DFT results

When SnPtS$_4$ (space group C2/m) (+2% biaxial strain in the (100) plane) is calculated with r2SCAN meta-GGA, the computed smallest direct gap is 1.298 eV.

When SiSSe (space group P3m1) is calculated with HSEsol, the computed smallest direct gap is 2.215 eV.

We ran PBE0@PBE on cinnabar-type HgTe and found that its computed smallest direct gap is 1.884 eV. In experiments on HgTe (F-43m), the band gap is 0 eV (a semimetal, at an unstated temperature).

When CsRbAl$_2$Cl$_6$ (space group F$\bar{4}$3m) is calculated with GGA-PBEsol, the computed smallest direct gap is 2.197 eV.

When HfTiO$_4$ (space group P2$_1$) (+1% uniaxial strain along [001]) is calculated with r2SCAN meta-GGA, the computed smallest direct gap is 2.979 eV.

We ran HSE06@PBE on MgZnSe$_2$ (space group Pmn2$_1$) and found that its computed smallest direct gap is 2.913 eV.

We ran SCAN on In2Ga2SSe3 (space group P3m1) (+2% biaxial strain in the (0001) plane) and found that its computed smallest direct gap is 0.601 eV.

When LaGa$_2$N$_3$ (space group P$\bar{3}$m1) is calculated with GGA-PBE (remark: doubtful: the gap is so narrow that the bands may be crossed or inverted), the computed smallest direct gap is 0.102 eV.

We ran PBEsol+D3(BJ) on MgZnO$_2$ (space group R3m) and found that its computed smallest direct gap is 1.601 eV. In the lab, MgZnO2 (alloy, P63mc) shows a band gap of 4.5 eV (film).

We ran PBE0 on GeSi$_5$N$_8$ (space group Pm) (-3.6% biaxial strain in the (100) plane) and found that its computed smallest direct gap is 6.736 eV.

When LiBiZr2Se6 (space group Pmm2) (at 0.5 GPa) is calculated with optB88-vdW, the computed smallest direct gap is 0.946 eV.

We ran HSE06@PBE on NaLiAl$_2$O$_4$ (space group Pc) and found that its computed smallest direct gap is 6.051 eV.